crystal  symmetry  theory  result  experiment
rhombohedral Al2O3 (01-12)/SrCaSi (100) interface, fit 2  -  r²SCAN+rVV10  work of separation W_sep 1.03 J/m^2; minimum interfacial distance 2.41 Å; interfacial dipole 1.08 eV  -
Ti2Se  P63/mmc  DFT (r2SCAN)  average volume per atom 17.5 A^3/atom  Ti2Se (Pnnm): volume 16.46 Å³/atom (diffraction)